According to rSCAN, Ca4PBiO [I4mm] has a calculated lowest direct bandgap of 1.555 eV.

According to HSE06, ordered Ba0.5Ca0.5Te [P4/mmm] (in the unit cell of SrCaTe2) has a calculated band gap of 2.06 eV.

According to PBE0, InScKCsCl6 [R3] has a calculated band gap of 4.60 eV.

At the LDA level, ordered Cd0.25Zn0.75O [R3m] shows a calculated lowest direct bandgap of 0.189 eV. As measured, Cd0.25Zn0.75O (alloy, P63mc) has a band gap of 2.46 eV (film, near-band-edge luminescence).

According to PBEsol, Li2ThSr2Te5 [C2/m] has a directional harmonic mean hole mass ⟨1/mh*⟩⁻¹ of 0.442 m_0, an isotropic shear modulus μ (Hill approximation) of 16.40 GPa, a VRH Young's modulus of 42.55 GPa, a νH of 0.297 and a longitudinal wave speed cL in a polycrystal of 3.179 km s⁻¹.

According to rVV10, Al4Si4TeS3 [Pm] has a formation energy of -0.57 eV/atom.

According to PBEsol, TiSrO3 [R-3] (+3% biaxial (10-10) strain at constant perpendicular cell length) has an εs of 21.0. When unstrained TiSrO3 (perovskite, Pm-3m) is measured, the static permittivity is 300 (298 K).

According to PBEsol, Zr3PbO8 [I-42m] has a calculated band gap of 2.17 eV.

According to TASK, N [C2/c] (ε_[001] = -2%, uniaxial) has a calculated band gap of 8.58 eV. Experimentally, N2 (Pa-3) has an optical gap of 8.5 eV (film, 6 K, VUV absorption).

According to r2SCAN, CsRbLiBi [P21/m] has a Γ-point frequency of the computational cell's topmost phonon branch of 414.9 cm-1.

According to r2SCAN, Ga2MoVTa2 [P-4m2] has a formation energy of -0.26 eV/atom.

At the N12 level, BiAuCaSr [F-43m] shows a formation energy of -0.68 eV/atom.

According to LDA, PtZrHfSe6 [P3m1] (biaxially strained by +0.5% in the (0001) plane) has a density of states within about 0.2 eV of the Fermi energy of 0.167 states/eV per atom, an energy relative to the unstrained structure of 0.509 meV atom⁻¹ and a mean biaxial stress (tension positive) of 0.777 GPa.

According to TASK, Bi2In5Cs [P3m1] (in the unit cell of CsNa5Bi2) has a density of states within about 0.2 eV of the Fermi energy of 0.510 states/eV per atom.

According to r2SCAN, zinc-blende AlP (ε_[110] = -1%, uniaxial) has an energy relative to the unstrained structure of 0.900 meV atom⁻¹ and a tension-positive uniaxial stress of -1.406 GPa.

According to r2SCAN, RhV6Si [Pm-3] (remark: without LO-TO splitting) has a top zone-centre optical mode of 336 cm-1.

According to PBEsol, Be2Sn2P3Bi [C2] (remark: without LO-TO splitting) has a top zone-centre optical mode of 576 cm-1.

At the r2SCAN+D3(BJ)-ATM level, CaS3 [Aea2] (biaxially strained by -2.25% in the (001) plane) shows an energy relative to the unstrained structure of 5.234 meV atom⁻¹ and a mean biaxial stress (tension positive) of -1.686 GPa.

At the r2SCAN level, La2Br4ICl [Amm2] (+3.6% shear strain between [010] and [100]) shows a mean NN distance of 3.012 angstrom, a shortest center-to-vertex distance in the Cl coordination polyhedron of 2.822 angstrom and a longest Cl bond length in the first coordination shell of 2.822 angstrom.

At the PBEsol level, Cu3InFe2S6 [C2] (remark: not the ground state) shows a calculated band gap of 0.00 eV.

According to r2SCAN, AlNi2Nb [P4/mmm] (in the unit cell of NbPd2Al) has an ab-plane electron-phonon resistivity at 300 K of 22.89 uOhm cm, a 300 K lattice-scattering resistivity along c of 35.61 uOhm cm, an electron-phonon coupling constant λ of 0.580 and a conduction-electron mean free path at 300 K of 4.124 nm. When unstrained AlNi2Nb (Fm-3m) is measured, the electron–phonon coupling constant is 0.52 (by McMillan's formula, McMillan formula).

At the PET-MAD-S 1.6 (machine-learned potential) level, Au2RaBr6 [Immm] shows a formation energy of -1.04 eV/atom.

According to PET-OMat-S+D3(BJ) (machine-learned potential), AlGa5Sb6 [P31m] has a stiffness matrix element C44 of 23.79 GPa, a νH of 0.265, a hardness (Vickers, empirical estimate) of 4.220 GPa, a longitudinal wave speed cL in a polycrystal of 4.062 km s⁻¹, a S-wave velocity of the polycrystalline material of 2.297 km s⁻¹ and a Debye temperature (elastic) of 247.8 K.

According to PET-MAD-S 1.6 (machine-learned potential), PbBa2SiSe6 [C2] (remark: doubtful: the cell and its end members may not have kept one structure) has an E_mix (ref. BaSiSe3 and BaPbSe3, both C2/m) of 38.87 meV atom⁻¹.